Computed values

PET-MAD-S 1.6 (machine-learned potential) run on PtZn2 (Fm-3m) finished: longitudinal speed of sound in a polycrystal = 3.500 km/s, transverse speed of sound in a polycrystal = 1.033 km/s, elastic Debye temperature = 135.4 K
PET-OMat-S (machine-learned potential) run on MoNb (Pm-3m) finished: longitudinal speed of sound in a polycrystal = 5.551 km/s, transverse speed of sound in a polycrystal = 2.454 km/s, elastic Debye temperature = 321.1 K [experiment: Nb0.5Mo0.5 (alloy, bcc, Im-3m): Debye temperature 380 K (calorimetric)]
MACE-MPA-0 (machine-learned potential) run on cubic GeO3Ti finished: longitudinal speed of sound in a polycrystal = 7.061 km/s, transverse speed of sound in a polycrystal = 3.551 km/s, elastic Debye temperature = 521.1 K
PET-OMat-S (machine-learned potential) run on Cu (Fm-3m) finished: longitudinal speed of sound in a polycrystal = 4.848 km/s, transverse speed of sound in a polycrystal = 2.337 km/s, elastic Debye temperature = 343.7 K [experiment: longitudinal speed of sound 5.01 km/s (298 K), transverse speed of sound 2.27 km/s (298 K), Debye temperature 315 K (fcc, 298 K)]
MACE-MPA-0 (machine-learned potential) run on RuO2 (Pa-3) finished: longitudinal speed of sound in a polycrystal = 7.725 km/s, transverse speed of sound in a polycrystal = 3.961 km/s, elastic Debye temperature = 612.6 K [experiment: RuO2 (P42/mnm): Debye temperature 587 K (single crystal, calorimetric, T^3 term of specific heat)]
MACE-MPA-0 (machine-learned potential) run on Ni2Th (Fd-3m) finished: longitudinal speed of sound in a polycrystal = 3.397 km/s, transverse speed of sound in a polycrystal = 1.303 km/s, elastic Debye temperature = 172.5 K
MACE-MPA-0 (machine-learned potential) run on SnHfO3 (Pm-3m) finished: longitudinal speed of sound in a polycrystal = 5.681 km/s, transverse speed of sound in a polycrystal = 2.974 km/s, elastic Debye temperature = 408.8 K
MACE-MPA-0 (machine-learned potential) run on NiSiV (F-43m) finished: longitudinal speed of sound in a polycrystal = 6.694 km/s, transverse speed of sound in a polycrystal = 3.314 km/s, elastic Debye temperature = 462.7 K
vdW-DF-cx run on moissanite-6H (CSi), initial space group P63mc, form 2 finished: longitudinal speed of sound in a polycrystal = 12.20 km/s, transverse speed of sound in a polycrystal = 7.726 km/s, elastic Debye temperature = 1153 K [experiment: longitudinal speed of sound 13260 m/s (6H, 300 K), Debye temperature 1200 K (6H, 300 K); CSi (phase not stated): transverse speed of sound 7.57 km/s (typical polycrystalline ceramic, density 3.16 g/cm3)]
PET-OMat-S (machine-learned potential) run on cubic I3PbRb (Pm-3m) finished: longitudinal speed of sound in a polycrystal = 2.298 km/s, transverse speed of sound in a polycrystal = 1.200 km/s, elastic Debye temperature = 107.2 K
MACE-MPA-0 (machine-learned potential) run on cubic perovskite NaO3Sb finished: longitudinal speed of sound in a polycrystal = 7.405 km/s, transverse speed of sound in a polycrystal = 4.405 km/s, elastic Debye temperature = 626.2 K
DFT (PBE) run on TiV2NbO8 (C2/m) finished: longitudinal speed of sound in a polycrystal = 8.417 km/s, transverse speed of sound in a polycrystal = 4.540 km/s, elastic Debye temperature = 683.3 K
PET-OMat-S (machine-learned potential) run on Ag finished: longitudinal speed of sound in a polycrystal = 3.409 km/s, transverse speed of sound in a polycrystal = 1.476 km/s, elastic Debye temperature = 189.9 K [experiment: longitudinal speed of sound 3.71 km/s (polycrystal), transverse speed of sound 1610 m/s, or 1.61 km/s (298 K), Debye temperature 215 K (representative value)]
DFT (PBE) run on L10 NiFe (P4/mmm) finished: longitudinal speed of sound in a polycrystal = 6.006 km/s, transverse speed of sound in a polycrystal = 3.242 km/s, elastic Debye temperature = 480.0 K [experiment: NiFe (alloy, Fm-3m): Debye temperature 419 K (from elastic constants, from low-temperature single-crystal elastic constants)]
rev-vdW-DF2 run on face-centered cubic Ti finished: longitudinal speed of sound in a polycrystal = 5.846 km/s, transverse speed of sound in a polycrystal = 2.720 km/s, elastic Debye temperature = 354.5 K [experiment: Ti (P63/mmc): longitudinal speed of sound 5.99 km/s (298 K), transverse speed of sound 3.12 km/s (commercially pure); Ti (phase not stated): Debye temperature 420 K (low temperature limit)]
SevenNet-l3i5 (machine-learned potential) run on VIr3 (Pm-3m) finished: longitudinal speed of sound in a polycrystal = 5.334 km/s, transverse speed of sound in a polycrystal = 2.885 km/s, elastic Debye temperature = 396.3 K